Calculated properties

CaMg2Bi2 in P-3m1; WC; V/N 29.9 Å³/atom [measured: volume 29.57 Å³/atom (173 K, diffraction)]
Ti3Co3Ge2Si in P-6, under biaxial strain of +1% in the (0001) plane; DFT (PBEsol); V/N 13.2 Å³/atom
MgCdGa2Al2O8 in Imm2, uniaxial [100] strain of -1%; DFT (r2SCAN); V/N 10.4 Å³/atom
SnZnSSe in R3m; vdW-DF-cx; V/N 27.9 Å³/atom
kappa-AlCo3C in Pm-3m; DFT (PBE); V/N 10.2 Å³/atom
Zn2GeP2Br2 in C2; DFT (PBE); V/N 25.7 Å³/atom
KCuAs in P6_3/mmc; DFT (PBEsol); V/N 24.4 Å³/atom
ordered Si0.5Ge0.5 in P-3m1, under biaxial strain of +4.5% in the (0001) plane; GFN1-xTB (tight binding); V/N 24.8 Å³/atom
AlB7N8 in Cm; PBE+D3(BJ); V/N 9.5 Å³/atom
Ti3NiSi4 in Pm, under biaxial strain of +2% in the (001) plane; DFT (r2SCAN); V/N 14.1 Å³/atom
ordered PbSe0.5Te0.5 in P3m1; DFT (PBE); V/N 41.1 Å³/atom
AgInBi in Imm2, uniaxial [010] strain of +1%; WC; V/N 24.4 Å³/atom